Computed values

According to r2SCAN, K2ZrTe3 [P21/c] has an electronic permittivity by r2SCAN of 9.03.

At the r2SCAN, from the optical spectrum level, Fe5Co6Al [P-3m1] shows a plasma energy of the free electrons of 5.79 eV.

According to r2SCAN+U, CsTlMnCl4 [P4/nmm] has a shear modulus of 7 GPa and a Young's modulus of 19 GPa.

According to r2SCAN+rVV10, LiSr3Tl [Cmcm] has a volume of 38.0 Å³/atom.

According to Meep, on r2SCAN, Hf3Rh4Si4 [Immm] has a contrast of the mask's dense lines of 97.5 % and a mask's difference in best focus between two pitches of 5.8 nm.

At the G0W0 with the Bethe-Salpeter equation (from r2SCAN) level, CdGe2O5 [P-1] shows an energy of the lowest direct exciton by G0W0 and the Bethe-Salpeter equation of 4.20 eV and a calculated binding energy of the exciton that the optical gap counts of 0.26 eV.

According to r2SCAN+rVV10, Ga2Al2SnSb2Se [Fmm2] has a volume of 27.8 Å³/atom.

According to r2SCAN, a (100)-oriented surface of Ga2Al4O9 [C2/m] has an ionization energy of 7.10 eV.

According to Boltzmann equation in the hybrid HSE06+D3, LuBiTe3 [R3m] (temperature: 300) has a mean lattice thermal conductivity at 300 K by the Boltzmann equation in HSE06 of 2.77 W/(m K), a lattice thermal conductivity in its worst direction at 300 K by the Boltzmann equation in HSE06 of 1.77 W/(m K), a ratio of the best direction's lattice thermal conductivity to the worst's at 300 K by the Boltzmann equation in HSE06 of 1.85, a mean width of the phonons, as a share of their frequency, at 300 K by the Boltzmann equation in HSE06 of 1.16 % and a share of the lattice thermal conductivity that is tunnelling between modes at 300 K by the Boltzmann equation in HSE06 of 2.32 %.

According to r2SCAN, HoNiCu4 [Cmmm] (remark: 4f moments left out) has a net moment of 0.00 μB/atom.

According to r2SCAN, for the best-conducting or the mean polarisation, Zr2Mo2C3 [R-3m] (remark: above a zero of ε1 at 1.64 eV that is too damped to count) has an energy of the lowest plasmon for the best-conducting or the mean polarisation of 21.96 eV.

According to r2SCAN, the (20-1) surface of Ca2Ge2As3P [C2] (remark: perhaps lowered by a distortion) has a surface energy of 0.64 J/m2.

At the HSE06 level, MnTiO3-I (remark: without scattering by spins) shows a lattice thermal conductivity along a at 300 K by the Boltzmann equation in HSE06 of 7.43 W/(m K), a lattice thermal conductivity along b at 300 K by the Boltzmann equation in HSE06 of 7.43 W/(m K), a lattice thermal conductivity along c at 300 K by the Boltzmann equation in HSE06 of 6.32 W/(m K), a mean lattice thermal conductivity with one isotope of each element at 300 K by the Boltzmann equation in HSE06 of 7.07 W/(m K) and a lattice thermal conductivity in its best direction at 300 K by the Boltzmann equation in HSE06 of 7.43 W/(m K).

At the linear response in r2SCAN level, MgPd [P4/mmm] shows an electron-phonon coupling λ of 0.22.

At the r2SCAN level, Li2SiS3 [Cmc21] shows an electronic permittivity by r2SCAN of 4.09.

At the r2SCAN with independent particles and r2SCAN's gap, at 589 nm level, SrCaYBiO6 [P-1] (gap: own, wavelength: 589, thickness: 500) shows a refractive index at 589 nm, if that lies below the direct gap of 2.17 and a birefringence at 589 nm, if that lies below the direct gap of 0.025.

According to r2SCAN+rVV10, LiSr4In3 [R-3m] has a density of 4.36 g/cm³, an energy above competing phases of 16 meV/atom, a cohesive energy of 2.60 eV/atom and a states at Fermi level of 0.56 per eV per atom.

In the lab, ZnSb2O6 (P42/mnm) shows a volume of 11.19 Å³/atom (diffraction). At the HSE06 level, ZnSb2O6 [P42/mnm] shows a volume of 11.3 Å³/atom.

According to r2SCAN's bands fitted to HSE06's (with spin-orbit coupling), ordered Mg0.75Cd0.25Te [P-43m] has a band gap of the bands used, in HSE06 with spin-orbit coupling of 2.47 eV.

At the r2SCAN+rVV10 level, KMo3S3 [P63/m] (wavelength: 633, thickness: 10) shows a least plasma energy over polarisations of 0.04 eV, a ratio of the second-greatest to the greatest of the three principal plasma energies of 0.01, a width of the clear window above the lowest plasmon of 1.18 eV, a reflectance at 633 nm of 34 %, a plasmonic quality −ε1/ε2 at 633 nm of 0.00 and a lightness L* of 67.

At the r2SCAN+rVV10 level, BaAu2SiS4 [I222] shows a shear modulus of 13 GPa and a Young's modulus of 34 GPa.

According to r2SCAN, Al8BiAs7 [F-43m] has a net moment of 0.00 μB/atom.

At the Boltzmann equation in r2SCAN level, EuGd3S4 [R-3m] (temperature: 300) shows a mean width of the phonons, as a share of their frequency, at 300 K by the Boltzmann equation in r2SCAN of 0.39 % and a share of the lattice thermal conductivity that is tunnelling between modes at 300 K by the Boltzmann equation in r2SCAN of 0.24 %.

According to r2SCAN+rVV10, Ba2Cu2ThSe5 [C2/m] has a lattice thermal conductivity in its best direction at 300 K by the Boltzmann equation in r2SCAN of 2.55 W/(m K).

According to r2SCAN+U, BaCr2O4 [Pmmn] (remark: without scattering by spins) has a lattice thermal conductivity along a at 300 K by the Boltzmann equation in r2SCAN+U of 18.46 W/(m K), a lattice thermal conductivity along b at 300 K by the Boltzmann equation in r2SCAN+U of 7.79 W/(m K), a lattice thermal conductivity along c at 300 K by the Boltzmann equation in r2SCAN+U of 19.96 W/(m K), a lattice thermal conductivity in its best direction at 300 K by the Boltzmann equation in r2SCAN+U of 19.96 W/(m K) and a mean lattice thermal conductivity with one isotope of each element at 300 K by the Boltzmann equation in r2SCAN+U of 15.78 W/(m K).

According to AMSET without the carriers' screening of phonons (r2SCAN's bands fitted to HSE06's, with spin-orbit coupling), Mo2SbAs3O12 [Pm] has a mobility of electrons at 900 K by AMSET of 1 cm²/(V s), a peak power factor with electrons at 900 K by AMSET of 2.0 μW/(cm K²), a Seebeck coefficient with 10¹⁹ electrons per cm³ at 900 K by AMSET of -469 μV/K, a peak figure of merit with electrons at 900 K for an assumed lattice of 0.17, a mobility of electrons at 900 K by AMSET along the second-best axis of 2 cm²/(V s) and a rate at which polar phonons scatter electrons in the pure crystal at 900 K of 614.7 per ps.

According to r2SCAN, Mg2RuSi [P63/mmc] (spin-orbit: if heavy) has a phonon-limited resistivity at 300 K along the best direction in r2SCAN, with any correction for spin-orbit coupling of 32.11 μΩ cm, a ratio of the highest to the lowest resistivity by direction in r2SCAN, with any correction for spin-orbit coupling of 2.05, a phonon-limited resistivity at 77 K by Ziman's formula of 6.80 μΩ cm, a rise of the phonon-limited resistivity with temperature at 300 K in r2SCAN, with any correction for spin-orbit coupling of 0.362 % per K, a Drude lifetime of the electrons at 300 K in r2SCAN, with any correction for spin-orbit coupling of 4.4 fs and a plasma energy in r2SCAN, with any correction for spin-orbit coupling of 5.36 eV.

According to G0W0 from r2SCAN, HT-LiCoO2 has a calculated least direct gap by G0W0, before the exciton of 3.01 eV.

According to DD-r2SCANH with spin-orbit coupling, ScGaO3 [P63cm] has a calculated band gap of 6.01 eV.

According to r2SCAN, harmonic, cubic perovskite CaTiO3 has a highest phonon at Γ without the LO shift by r2SCAN of 589 cm⁻¹, a most imaginary phonon (negative, or 0 if there is none) by r2SCAN of -208 cm⁻¹, a frequency of the lowest optical phonon at the zone's centre by r2SCAN (negative if imaginary) of -130.4 cm⁻¹, a top of the phonon spectrum by r2SCAN of 902 cm⁻¹, a lowest phonon among the waves that double the cell (negative if imaginary) by r2SCAN of -208 cm⁻¹ and a frequency of the octahedra's tilt by r2SCAN (negative if imaginary) of -208 cm⁻¹.

According to r2SCAN, PrTb3 [P63/mmc] (remark: 4f levels left out) has a calculated band gap of 0.00 eV.

At the Boltzmann equation in r2SCAN level, Ba3Mn2O8 [R-3m] (remark: without scattering by spins) shows a ratio of the best direction's lattice thermal conductivity to the worst's at 300 K by the Boltzmann equation in r2SCAN of 1.24, a lattice thermal conductivity in its worst direction at 300 K by the Boltzmann equation in r2SCAN of 1.09 W/(m K) and a mean lattice thermal conductivity in r2SCAN at 300 K of 1.18 W/(m K).